Calculated properties

Compound & Space group & System & observed & Theory & Remark & Result \\
\hline
WO3 & Pbcn & +1% uniaxial strain along [100] & unstrained WO3 (P21/c): smallest direct gap 3.5 eV (direct optical gap, photoelectrochemical) & HSE06 & - & theoretical smallest direct gap 2.850 eV; energy relative to the unstrained cell 0.174 meV/atom; uniaxial stress, positive in tension 0.529 GPa \\
AgAlO2 & P63/mmc & +3% uniaxial strain along [0001], other dimensions held & - & HISS & - & theoretical smallest direct gap 4.324 eV \\
n = 2 Ruddlesden–Popper Ti2Sr3O7 & - & -0.8% biaxial strain in the (001) plane & - & revM06 & - & theoretical smallest direct gap 5.769 eV \\
AgCuB2S4 & I-4, No. 82 & -1.2% biaxial strain in the (100) plane & - & PBEsol & - & theoretical smallest direct gap 1.863 eV \\
Hf2ZrCaO7 & C2, No. 5 & -1% biaxial strain in the (001) plane & - & HSE06 & - & theoretical smallest direct gap 6.324 eV; energy relative to the unstrained cell 1.961 meV/atom; mean in-plane stress, positive in tension -2.056 GPa \\
SrPtH2 & R-3m & on the lattice of BaPtH2 & - & WC & - & theoretical smallest direct gap 1.466 eV \\
wurtzite magnesium telluride & - & - & band gap 3.49 eV (β, wurtzite, direct) & r2SCAN & - & theoretical smallest direct gap 3.159 eV \\
CuNaC2 & P4/mmm, No. 123 & -1% biaxial strain in the (110) plane & - & vdW-DF-cx & - & theoretical smallest direct gap 0.968 eV \\
CdPbTe2 & Pmc2_1, No. 26 & - & - & PBEsol & - & theoretical smallest direct gap 1.347 eV \\
AlZnAsSe & R3m, No. 160 & - & - & GW (G0W0@HSE06) & - & theoretical smallest direct gap 2.901 eV \\
α-germanium telluride & R3m, No. 160 & +0.5% biaxial strain in the (0001) plane & - & GLLB-SC & - & theoretical smallest direct gap 1.153 eV \\
Mg6GeO8 & Fm-3m, No. 225 & at 3 GPa & - & HSE06 & - & theoretical smallest direct gap 6.349 eV \\
Al5Bi2AsSb2 & R3m & - & - & GW (G0W0@HSE06) & - & theoretical smallest direct gap 0.802 eV \\
chalcopyrite zinc germanium nitride & - & - & ZnGeN2 (orthorhombic, Pna21): band gap 3.3 eV (direct) & r²SCANh & - & theoretical smallest direct gap 2.804 eV \\
Al2PSb & Pmc2_1, No. 26 & - & - & LDA & - & theoretical smallest direct gap 0.775 eV \\
Li4NBr & R-3m & - & - & LAK & - & theoretical smallest direct gap 2.637 eV \\
SnCa4N4 & P-1, No. 2 & - & - & r²SCAN50 & - & theoretical smallest direct gap 4.708 eV \\
Cs2Sr2BiAs & P4mm & - & - & mTASK & - & theoretical smallest direct gap 3.409 eV \\
InRb2SbI6 & R3, No. 146 & at 1 GPa & - & optB86b-vdW & - & theoretical smallest direct gap 0.314 eV \\
anti-K2NiF4-type Bi2Ca4O & - & +3% shear strain between [100] and [001] & - & DSH & - & theoretical smallest direct gap 2.037 eV \\
AlIn3P3Sb & R3m, No. 160 & - & - & HISS & - & theoretical smallest direct gap 0.574 eV \\
SnSi2Ge2 & Cm, No. 8 & - & - & SCAN & - & theoretical smallest direct gap 0.674 eV \\
Te2SeSO8 & Cm & +1% biaxial strain in the (010) plane & - & DD-r²SCANH & - & theoretical smallest direct gap 5.329 eV \\
Ca4P2ClI & R-3m, No. 166 & - & - & r2SCAN & - & theoretical smallest direct gap 2.198 eV \\
H2HgF4 & C2/m, No. 12 & at 6 GPa & - & HSE06+D3 & doubtful: two programs disagree under rVV10 & theoretical smallest direct gap 4.574 eV \\
lead sesquioxide & P2_1/c, No. 14 & at 4 GPa & - & PBEsol & - & theoretical smallest direct gap 1.179 eV \\
ScNaH4 & Cmcm, No. 63 & - & - & HSE06 & - & theoretical smallest direct gap 2.820 eV; hole mass (harmonic mean over directions) 1.256 m_e \\
CdMgSSe & P3m1, No. 156 & at 2 GPa & - & mBJ & - & theoretical smallest direct gap 2.763 eV \\
Al4NP2As & Pmm2, No. 25 & -0.5% uniaxial strain along [001] & - & HISS+SOC & - & theoretical smallest direct gap 1.903 eV \\
RbLaPbF6 & P3 & - & - & LDA & - & theoretical smallest direct gap 5.063 eV \\
VRb3Se4 & I-43m, No. 217 & - & - & PBEsol & - & theoretical smallest direct gap 1.185 eV \\
Sn4Se3S & Cm, No. 8 & - & Sn4Se3S (alloy, Pnma): band gap 0.99 eV (77 K) & LDA & - & theoretical smallest direct gap 0.996 eV \\